Simulation summary

## ordered In₀.₇₅Ga₀.₂₅P (#160), neutral antisite indium on the phosphorus sublattice (site 2 of 4), 32-site supercell, all Δμ = 0 relative to the elemental phases
PBEsol+D3 results
remark: doubtful: it includes the strain energy of another functional's geometry
formation enthalpy: 2.13 eV

## delta-Al3Ni2 (P-3m1), (0001) surface, 9.7 Å film
EAM (force field) results
surface energy per unit area: 1.36 J m⁻²

## Ru₃Ag (#123)
PBEsol results
ΔHf: 0.36 eV per atom

## MnP-type nickel monosilicide, arsenic substituting for silicon, with 25% arsenic
r2SCAN+rVV10 results
electronic density of states near the Fermi level (within about 0.4 eV): 0.347 states/eV per atom

## (010)-oriented LiInF₄ surface (#60), 17.6 Å thick film
PBEsol results
IP: 9.32 eV

## CaSb2, (010) film, about 9 Å thick, with Eu for the outermost Ca
PBE+U results
net magnetization: 1.16 μ_B/atom

## ordered BaZr₀.₅Ti₀.₅O₃ (#99)
HSEsol results
calculated band gap Eg: 3.89 eV
measured: BaZr0.5Ti0.5O3 (alloy, Pm-3m): band gap = 3.3 eV (diffuse reflectance)

## zeta′-Au₅Sn, neutral gold vacancy defect (next to 10 Au and 2 Sn), supercell size: 24 atoms
PBE results
average nearest-neighbor outward relaxation at the defect site: -0.058 Å
largest atomic shift in the host crystal: 0.116 Å

## HfSnSi2O8 (I-4m2)
HSE06@PBE results
calculated band gap Eg: 4.40 eV

## hexagonal tungsten carbide
SCAN results
electronic density of states near the Fermi level (within about 0.4 eV): 0.144 states/eV per atom

## (112̄0)-oriented wurtzite indium antimonide surface, 7.0 Å thick film
PBE results
electron affinity: 4.16 eV
measured: InSb (F-43m): electron affinity = 4.4 eV

## Ge₃Si₂C₃ (#156), neutral oxygen interstitial, 32-site supercell, all Δμ = 0 relative to the elemental phases
PBEsol results
remark: doubtful: it includes the strain energy of another functional's geometry
formation enthalpy: -1.93 eV

## (111)-oriented L12 Pd₃Fe surface (#221), 4.4 Å thick film
PBEsol results
surface energy per unit area: 1.74 J m⁻²

## dhcp lanthanum (#194)
AM05 results
average volume per atom: 35.2 A^3/atom
measured: volume = 37.42 Å³/atom (diffraction)

## LaY₃Al₈ (#115), neutral antisite lanthanum on the yttrium sublattice (next to 12 Al, 2 La and 2 Y), 24-site supercell, all Δμ = 0 relative to the elemental phases
PBEsol results
remark: doubtful: it includes the strain energy of another functional's geometry
formation enthalpy: 0.06 eV

## 6H-SiC (P63mc), neutral Cu interstitial, 48-atom cell, Si-rich
WC results
remark: doubtful: it includes the strain energy of another functional's geometry
formation enthalpy: 5.57 eV

## (100)-oriented wurtzite-derived β-copper gallium oxide surface, 13.3 Å thick film
HSE06 results
calculated lowest direct bandgap: 1.171 eV
measured: bulk CuGaO2 (Pna21): band gap = 1.47 eV (powder, diffuse reflectance absorption edge)

## Ca₈BiSb₃O₂ (#38)
SevenNet-0 (machine-learned potential) results
K0: 45 GPa

## (001)-oriented scheelite-type lutetium orthovanadate surface (#88), 5.5 Å thick film
MACE-MPA-0+D3(BJ) (machine-learned potential) results
surface energy per unit area: 1.00 J m⁻²

## CoSi₂ (cobalt disilicide), (111)-oriented slab, around 9 angstroms thick, outermost silicon swapped out for tantalum
WC results
electronic density of states near the Fermi level (within about 0.2 eV): 0.495 states/eV per atom

## ordered Sn₀.₅SiGe₁.₅N₄ (#6)
PET-OMat-S+D3(BJ) (machine-learned potential) results
average volume per atom: 12.4 A^3/atom

## AlInO₃ (#155)
HSE06 results
calculated widest DOS gap near the Fermi level EF: 4.202 eV
calculated energy of the lowest unoccupied state relative to the highest occupied state: 4.202 eV

## AlAg₃ (#221), neutral aluminum vacancy defect, 32-atom supercell, Al-rich conditions
PBE+D3(BJ) results
remark: doubtful: it includes the strain energy of another functional's geometry
formation enthalpy: 1.08 eV

## Mn2V2O7 (C2/m), Zr substituting for V, 1 in 6
PBEsol results
cell parameter a: 6.313 Å
unit cell dimension b: 8.599 Å
cell parameter along the c axis: 5.089 Å
average distance from the impurity site to the 4 nearest atoms: 1.970 Å
change in cell volume per atom: 2.284 %

## β-zirconium nitride chloride, 2D form, 3 ML
HSEsol results
IP: 7.28 eV

## (101̄0)-oriented Ti₃Nb₃Bi₂ surface (#155), 10.8 Å thick film
PBEsol results
surface energy per unit area: 1.63 J m⁻²

## SnO2 (P3221), (0001) surface, 10.4 Å film
PBEsol results
electron affinity: 5.60 eV
measured: SnO2 (P42/mnm): electron affinity = 4.9 eV

## MnP (manganese phosphide), (100)-oriented slab, around 8 angstroms thick, outermost phosphorus swapped out for boron
PBE results
electronic density of states near the Fermi level (within about 0.2 eV): 0.668 states/eV per atom
electron spin polarization in an energy window around EF: -37.92 %
max. atomic spin moment ms: 2.063 μB

## CuPt-type In₀.₅Ga₀.₅P, neutral lithium interstitial, supercell size: 28 atoms
PBE results
largest atomic shift in the host crystal: 0.075 Å

## Pd₃BiSbSe₂ (#12)
r²SCAN results
remark: doubtful: it includes the strain energy of another functional's geometry
mixing energy relative to Pd₃Bi₂Se₂ and Pd₃Sb₂Se₂ in the C2/m structure: -17.56 meV per atom

## (0001)-oriented C40 tantalum disilicide surface (#180), 6.6 Å thick film
PBE results
electronic density of states near the Fermi level (within about 0.2 eV): 0.836 states/eV per atom

## (112̄0)-oriented ordered AlAs₀.₅Sb₀.₅ surface (#156), 4.2 Å thick film
PBEsol results
calculated band gap Eg: 1.65 eV